Task: estimate the r²SCAN result for orthorhombic NaMgNbO4 (space group Imma, #74).
Answer: ΔEf -2.71 eV/atom

Task: estimate the r²SCAN result for cubic CsRb3F3 (space group Pm-3m, #221).
Answer: net magnetization 0.12 μB per atom

Task: estimate the HSE06 result for triclinic BaBiF6 (space group P-1, #2).
Answer: calculated smallest direct gap 2.80 eV

Q: What does r²SCAN give for rhombohedral MnAg4O2 (space group R-3m, #166)?
A: The largest atomic magnetic moment is 2.92 μ_B, the saturation magnetization is 0.00 T, the abs(P(EF)) is 0.0 % and the FM stabilisation energy against the most favourable competing order is -52 meV per magnetic atom.

Q: What does DD-r2SCANH with spin-orbit coupling give for orthorhombic ZnScInS4 (space group Imma, #74)?
A: The calculated band-gap energy is 2.65 eV.

Task: estimate the r²SCAN result for orthorhombic Sr2SbF (space group Pmmn, #59).
Answer: calculated smallest direct gap 1.19 eV

Task: estimate the r²SCAN result for monoclinic EuNbO4 (europium orthoniobate) (space group P2/c, #13).
Answer: calculated smallest direct gap 0.78 eV
Measurements on EuNbO4 (monoclinic fergusonite, C2/c) find a band gap of 4.73 eV (powder, UV-vis diffuse reflectance).

Task: estimate the r²SCAN result for hexagonal Lu5Ir3B (space group P63/mcm, #193).
Answer: theoretical density 13.92 g/cm³, ΔE vs. competing phases 277 meV atom⁻¹, cohesive energy 6.11 eV/atom and D(EF) 0.72 per eV per atom

Q: What does r²SCAN give for monoclinic Ca2Pt2SnSi (space group P21, #4)?
A: The V/N is 23.8 Å^3/atom.

Task: estimate the PBE result for monoclinic ZnIn2S4 (zinc indium sulfide) (space group C2/c, #15).
Answer: ΔEf -0.60 eV/atom

Task: estimate the r2SCAN+U result for Cs5Co2O6(O3) (space group P1).
Answer: theoretical density 4.26 g/cm³ and ΔE vs. competing phases 79 meV atom⁻¹

Q: What does HSE06 with spin-orbit coupling give for orthorhombic SnI2F2 (space group Cmce, #64)?
A: The direct–fundamental bandgap difference ΔEg in HSE06 with SOC is 0.02 eV.

Q: What does r²SCAN give for triclinic ScB2CO6 (space group P1, #1)?
A: The net magnetization is 0.00 μB per atom.

Task: estimate the r2SCAN+rVV10 result for hexagonal KBi2O3I (space group P6mm, #183).
Answer: theoretical density 4.83 g/cm³, ΔE vs. competing phases 153 meV atom⁻¹ and cohesive energy 3.60 eV/atom

Task: estimate the r²SCAN result for Fe2CoBeSi2 (space group I4/mmm).
Answer: theoretical density 6.75 g/cm³, ΔE vs. competing phases 4 meV atom⁻¹, cohesive energy 4.86 eV/atom and D(EF) 0.41 per eV per atom

Q: What does r2SCAN+U give for orthorhombic CeMoO3 (space group Pnma, #62)?
A: The V/N is 13.3 Å^3/atom.

Task: estimate the r²SCAN result for Fe2Ir3Al (space group P-3m1).
Answer: abs(P(EF)) 32 % and FM stabilisation energy against the most favourable competing order -69.5 meV per magnetic atom

Q: What does r2SCAN+rVV10 give for monoclinic Be3HCl5 (space group Cc, #9)?
A: The V/N is 20.0 Å^3/atom.

Task: estimate the PBE result for orthorhombic Zr2V2MoSn (space group Cmcm, #63).
Answer: calculated band-gap energy 0.00 eV

Task: estimate the r²SCAN result for Li4MgNiSn2 (space group P-4m2).
Answer: theoretical density 4.29 g/cm³, cohesive energy 2.74 eV/atom and D(EF) 0.29 per eV per atom

Q: What does r²SCAN give for monoclinic Na(NH3)NH2 (space group Cm, #8)?
A: The calculated band-gap energy is 2.66 eV.

Q: What does PBE give for tetragonal PbF4 (lead tetrafluoride) (space group I4/mmm, #139)?
A: The net magnetization is 0.00 μB per atom.

Task: estimate the PET-MAD result for monoclinic Ba3Ga4O9 (space group C2, #5) (temperature: 1200).
Answer: mean linear thermal expansion coefficient from 300 to 1200 K by molecular dynamics with a universal interatomic potential 8.7 ppm/°C

Q: What does r²SCAN give for tetragonal UAsS (space group P4/nmm, #129)?
A: The V/N is 21.4 Å^3/atom.
In the lab, it shows a volume of 20.18 Å³/atom (diffraction).

Q: What does r2SCAN+rVV10 give for cubic CuCl (copper(I) chloride) (space group Fm-3m, #225)?
A: The ΔEf is -0.47 eV/atom.
In experiments on CuCl (nantokite, F-43m), the formation enthalpy is -137.2 kJ/mol (298 K).

Task: estimate the r2SCAN+rVV10 result for trigonal As2Te (space group P-3m1, #164).
Answer: theoretical density 5.64 g/cm³, ΔE vs. competing phases 87 meV atom⁻¹, cohesive energy 2.79 eV/atom and D(EF) 0.12 per eV per atom

Q: What does r²SCAN give for rhombohedral Th2Co12Ni5 (space group R-3m, #166)?
A: The theoretical density is 9.82 g/cm³, the ΔE vs. competing phases is 70 meV atom⁻¹, the cohesive energy is 4.91 eV/atom and the D(EF) is 0.85 per eV per atom.

Task: estimate the r2SCAN+U result for orthorhombic PtCrO4 (space group Cmmm, #65).
Answer: ΔEf -1.41 eV/atom

Q: What does HSE06 give for Li2AuSb (space group F-43m)?
A: The theoretical density is 7.89 g/cm³ and the ΔE vs. competing phases is -29 meV atom⁻¹.

Q: What does r2SCAN+U fit to orders give for orthorhombic MoPO4 (space group Pnma, #62) (transition: Néel)?
A: The mean-field Néel temperature T_N from energy mapping is 105 K and the Weiss temperature θ from a fit to spin-configuration energies is -109 K.

Q: What does r²SCAN give for K3InP2 (space group Ibam)?
A: The V/N is 31.6 Å^3/atom.

Q: What does r2SCAN+rVV10 give for MnSe (space group P63mc)?
A: The V/N is 24.6 Å^3/atom.
As measured, it has a volume of 24.70 Å³/atom (diffraction).